{"compound": "cubic ruthenium monosilicide", "space_group": "F-43m", "method": "HSE06@PBE", "calculated bandgap [eV]": 0.4, "observed": "RuSi (P213): band gap = 0.31 eV (activated resistivity)"}
{"compound": "tetragonal InNaClBr", "space_group": "P4mm", "method": "GW (G₀W₀@PBE)", "calculated bandgap [eV]": 3.4}